Computed values

According to HSE12, trigonal Co3CuAl4 [P3m1] has a calculated band gap of 0.00 eV.
At the PBEsol level, B2 VRu [Pm-3m] (at 16 GPa) shows a DOS near EF (about ±0.2 eV) of 1.463 states/eV per atom and a mean Fermi velocity ⟨vF⟩ of 3.382 10⁵ m/s.
According to HSE06, orthorhombic Zr2PtSi2 [Immm] has a DOS near EF (about ±0.2 eV) of 0.401 states/eV per atom.
According to PBEsol, tetragonal LaNiCoSn2 [P4/nmm] has a cell volume per atom of 19.7 Å3/atom.
According to r2SCAN, rhombohedral ScZr2Rh4Zn [R-3m] has a cell volume per atom of 16.3 Å3/atom.
In experiments on P (Cmce), the volume is 19.03 Å³/atom (293 K, diffraction). At the LDA level, rhombohedral P [R-3m] shows a cell volume per atom of 21.9 Å3/atom.
In experiments on ZnTe (F-43m), the volume is 28.08 Å³/atom (diffraction). At the PET-OMAD-S (machine-learned potential) level, rock-salt ZnTe [Fm-3m] shows a cell volume per atom of 22.7 Å3/atom.
Experiment gives Pt3In (Pm-3m) a volume of 15.86 Å³/atom (diffraction). According to MS2, L12 Pt3In [Pm-3m] has a cell volume per atom of 15.8 Å3/atom.
According to v2-sregTM, tetragonal Ca2MgNi4Al3 [P-4m2] (+1.6% uniaxial strain along [001]) (remark: doubtful) has a DOS near EF (about ±0.2 eV) of 0.616 states/eV per atom.
According to r2SCAN, orthorhombic WCrNi6 [Pmm2] has a total magnetic moment per atom of 0.00 μB per atom.
At the rev-vdW-DF2 level, tetragonal LiO2Br [P42/ncm] (+2.4% biaxial strain in the (001) plane) shows a cell volume per atom of 14.3 Å3/atom.
Experimentally, BaAl2O4 (P63) has an optical gap of 6.5 eV (roughly, at 10 K, by ultraviolet excitation spectroscopy, on a powder). According to PBE0, paraelectric BaAl2O4 (+2.4% biaxial strain in the (0001) plane, other dimensions held) has a calculated smallest direct gap of 6.248 eV.
According to v2-sregTM, hexagonal MoFe7 [P-6m2] (remark: doubtful) has a DOS near EF (about ±0.2 eV) of 0.890 states/eV per atom, an electron spin polarization in an energy window around EF of -34.00 % and a largest local magnetic moment (spin contribution) of 2.067 μB.
At the LDA level, monoclinic Al2Se3S2 [Cm] shows a hole effective mass (harmonic mean over directions) of 2.229 m_0.
At the HSE06 level, hexagonal CmCl3 [P63/m] (+2.4% shear strain between [11-20] and [1-100]) shows a largest local magnetic moment (spin contribution) of 6.782 μB.
At the PBEsol level, tetragonal Pb2SeS [P-4m2] (remark: doubtful: the gap is so narrow that the bands may be inverted) shows a hole effective mass (harmonic mean over directions) of 0.558 m_0.
When Am (α, P63/mmc) is measured, the density is 13.67 g/cm³ (293 K). At the PBEsol level, tetragonal Am [I4/mmm] shows a lattice parameter a of 3.387 Å and a D_calc of 17.43 g cm⁻³.
According to HSE06, Sc2VAsO8 [I-4] (+2% uniaxial strain along [001], other dimensions held) has a calculated band gap of 4.29 eV.
According to SevenNet-0 (machine-learned potential), NdRh6Ge4 [P-6m2] has a GH of 41.10 GPa, a polycrystalline Young's modulus (Hill) of 114.0 GPa, a C11 of 222.3 GPa, a C12 of 144.6 GPa, a C13 of 144.6 GPa and a C33 of 205.3 GPa.
According to LDA, YFeB [P4/nmm] (at 8 GPa) has a DOS near EF (about ±0.2 eV) of 0.946 states/eV per atom and a largest local magnetic moment (spin contribution) of 0.000 μB.
Measurements on CV2 (Pbcn) find a volume of 10.99 Å³/atom (diffraction). According to PET-OMAD-S (machine-learned potential), trigonal CV2 [P-3m1] has a cell volume per atom of 10.6 Å3/atom.
At the r2SCAN level, orthorhombic TaMoAsP [Imm2] shows a cell volume per atom of 15.9 Å3/atom.
At the MACE-MPA-0 (machine-learned potential) level, Re3MoS4Te4 [R3m] shows a C44 of 43.58 GPa, a polycrystalline Poisson's ratio ν (Hill average) of 0.297, a longitudinal sound velocity vl (polycrystalline) of 4.257 km s⁻¹, an isotropic aggregate VS of 2.288 km s⁻¹ and an elastic Debye temperature θD of 271.2 K.
Experimentally, Ti (P63/mmc) has a volume of 17.66 Å³/atom (diffraction). At the LDA level, fcc Ti shows a cell volume per atom of 16.0 Å3/atom.
According to r²SCAN+rVV10, Sn3NbS3Se5 [P3m1] has a D_calc of 5.390 g cm⁻³, a mean nearest-neighbor separation of 2.621 Å, a lattice parameter a of 3.696 Å, a lattice parameter c of 24.48 Å and a mean Nb-site bond distance (CN = 6) of 2.593 Å.
According to r²SCAN+D3(BJ), triclinic C6H6BIO2 [P-1] has a calculated smallest direct gap of 3.570 eV.
At the PBEsol level, Hf2SnV2Te10 [P-3m1] shows a DOS near EF (about ±0.4 eV) of 0.566 states/eV per atom, an electron spin polarization in an energy window around EF of 48.03 % and a largest local magnetic moment (spin contribution) of 1.874 μB.
At the MACE-MPA-0 (machine-learned potential) level, tetragonal MgCd4S4Te [I-4m2] (remark: without LO-TO splitting) shows a highest phonon wavenumber at q = 0 (without LO–TO splitting) of 317 cm^-1.
At the PET-OMAD-S (machine-learned potential) level, Sn7Pb2Si5 [R3m] shows a cell volume per atom of 29.7 Å3/atom.
At the r2SCAN level, triclinic Zn2Ge2PAs3 [P1] (-2% uniaxial strain along [100]) shows a cell volume per atom of 21.7 Å3/atom.
At the MACE-MPA-0 (machine-learned potential) level, Li2Ba2BiSb [Imma] (-2% biaxial strain in the (001) plane) shows a cell volume per atom of 31.2 Å3/atom.
At the PBEsol level, monoclinic Y3ScPt4Ag4 [Cm] (+2.4% uniaxial strain along [100]) shows a DOS near EF (about ±0.4 eV) of 0.476 states/eV per atom, a strain energy Es of 3.373 meV atom⁻¹ and a uniaxial stress (+ tensile, − compressive) of 2.257 GPa.